Computed values

SCAN+rVV10 gives BaGa<sub>2</sub>Se<sub>2</sub>Te<sub>2</sub> (Cccm, #66) an average electron effective mass of 0.32 m_e.
PBE0 gives TiSi<sub>3</sub>O<sub>8</sub> (P2/m, #10) a calculated minimum direct band gap of 3.567 eV.
AM05 gives Fe<sub>2</sub>Pt<sub>3</sub>Pd<sub>2</sub> (C2/m, #12) (spins 120° spiral) a calculated VBM–CBM gap of 0.00 eV.
r2SCAN gives ZrV2S (Cmcm) (on the lattice of ZrTi2S) a Θ<sub>D</sub> (elastic) of 475.5 K.
LAK gives Sn4GeSi3 (Cm) (+1.6% biaxial strain in the (001) plane) a DOS near E<sub>F</sub> (about ±0.2 eV) of 0.018 states/eV per atom.
rigid-ion Morse (force field) gives BaZnO2 (P3121) (-0.8% biaxial strain in the (10-10) plane) a strain energy E<sub>s</sub> of 0.694 meV atom⁻¹ and a ⟨σ<sub>∥</sub>⟩ (tension positive) of -0.817 GPa.
r2SCAN gives Nb<sub>5</sub>W<sub>4</sub>Co (P4/mmm, #123) a ρ<sub>calc</sub> of 12.79 g cm⁻³, a mean nearest-neighbor separation of 2.759 Å, a lattice parameter a of 3.211 Å, a c-axis lattice parameter of 15.86 Å and a W-site bond distance averaged over the first neighbor shell of 2.896 Å.
HSE06 gives hexagonal Al<sub>4</sub>SiC<sub>4</sub> (-2% biaxial strain in the (0001) plane) a calculated VBM–CBM gap of 1.90 eV. Experiment gives unstrained Al4SiC4 (hexagonal wurtzite-type Al4SiC4, P63mc) a band gap of 2.5 eV (phase modulated spectroscopic ellipsometry).
PBEsol predicts that A15 V<sub>3</sub>Co (+2% uniaxial strain along [110]) has a V/N of 12.2 Å³/atom.
r2SCAN gives CdGa<sub>2</sub>Te<sub>4</sub> (P-42m, #111) a formation energy per atom of -0.45 eV atom⁻¹.
rev-vdW-DF2 predicts that HfTi<sub>2</sub>PdNi<sub>3</sub>Sb<sub>4</sub> (Pm, #6) (remark: doubtful: it includes the strain energy of another functional's geometry) has a formation energy per atom of -0.48 eV atom⁻¹.
PBEsol gives Mn<sub>2</sub>Co<sub>5</sub>Pt (P4mm, #99) (+3% biaxial strain in the (110) plane) a net spin moment of 1.93 Bohr magnetons per atom.